DFT results

Within HISS, SrNiZnAl2 in I4mm is found to have a density of states within about 0.2 eV of the Fermi energy of 0.437 states/eV per atom.
Sc2HfAu in P4/mmm was studied in GGA-PBEsol (remark: without LO-TO splitting), where its highest optical phonon frequency at Γ equals 218 cm^-1.
sodium cadmium bromide (Na₂CdBr₄) in Cmmm, orthorhombic was studied in r²SCAN, where its mean atomic volume equals 29.3 Å³ per atom.
Within r²SCAN, MgIn₂SiO₆ in R3, rhombohedral is found to have an enthalpy of formation of -2.34 eV atom⁻¹.
Zn6S5Te in Cm (+1% uniaxial strain along [010]) was studied in PET-OMat-S (machine-learned potential), where its E(ε) − E(0) equals 0.550 meV atom⁻¹ and its applied uniaxial stress (σ > 0 for tension) equals 0.798 GPa.
Within vdW-DF2, cobalt aluminum germanide (Co₂AlGe₂) in P3̄m1, trigonal (-1% equibiaxial strain in (0001)) is found to have a density of states within about 0.2 eV of the Fermi energy of 0.396 states/eV per atom, an E(ε) − E(0) of 1.432 meV atom⁻¹ and an average in-plane normal stress (+ tensile, − compressive) of -1.498 GPa.
SiC in P3m1 (-3% uniaxial strain along [11-20]) was studied in HSE (remark: without LO-TO splitting), where its highest optical phonon frequency at Γ equals 972 cm^-1. When unstrained SiC (3-layer polytype, F-43m) is measured, the highest zone-centre phonon is 795 cm⁻¹ (Raman).
Within PET-OMat-S (machine-learned potential), BAs in Fm-3m is found to have a total energy per atom referenced to the zinc-blende (B3) structure of 910.0 meV atom⁻¹.